| Formula | Symmetry | Theory | Remark | Average electron effective mass [m_0] | experimental value |
|---|---|---|---|---|---|
| Sn3Ge3S2Se2Te2 | Cm | HSE06 | doubtful: it relaxed to a cell whose proportions differ from the given one's by over 8% | 0.25 | - |
| Mg3Zn3S2Te4 | Cm | vdW-DF2 | - | 0.13 | - |
| Ba2TlInBr5Cl | P1, No. 1 | optB88-vdW | doubtful | 1.24 | - |
| Ba2BO3Br | P-3m1 | PBEsol | - | 0.46 | - |
| Mg4Cd2Te5Se | P1, No. 1 | LDA | - | 0.15 | - |
| TlHI2 | C2/c, No. 15 | rVV10 | doubtful | 0.40 | - |
| BaSr5Si2O10 | Fmm2 | LDA | - | 0.41 | - |
| Li6OTe2 | P-3m1, No. 164 | mBJ | - | 0.89 | - |
| Fr2MoAgCl6 | Fm-3m, No. 225 | r2SCAN | - | 0.46 | - |
| MgSc2ZrO6 | R3, No. 146 | r2SCAN | - | 2.10 | - |
| Ba2CaTe3 | P-3m1, No. 164 | LDA | - | 0.32 | - |
| Mg2HgZnS4 | I-42m, No. 121 | r2SCAN | - | 0.22 | - |
| Sr2YSbO6 | C2/m, No. 12 | r2SCAN | - | 0.43 | - |
| Ga2CS | P-4m2, No. 115 | LDA | - | 0.27 | - |
| LuSbO4 | P2/c, No. 13 | r2SCAN | - | 0.40 | - |
| CdHe2HfF6 | Fm-3m, No. 225 | PBEsol | - | 0.77 | - |
| cadmium thiogallate | P-42m, No. 111 | HSE06 | - | 0.22 | CdGa2S4 (I-4): electron mass 0.21 m_e (single crystal, along c, 10 K, analysis of measured exciton spectra) |
| Hg2AsI2 | P-1, No. 2 | LDA | doubtful | 0.37 | - |
| LiTiPtTl | F-43m | r2SCAN | - | 3.03 | - |
| cadmium metastannate | R3c, No. 161 | r2SCAN | - | 0.19 | - |
| Zn2SnSe2S2 | C2, No. 5 | SG4 | - | 0.17 | - |
| YZn2SbO6 | R3, No. 146 | r2SCAN+D3(BJ) | - | 0.33 | - |
| NaGaSe2 | I4/mcm | TM | - | 0.34 | - |
| RbAlCl6 | P1 | r2SCAN | doubtful | 3.72 | - |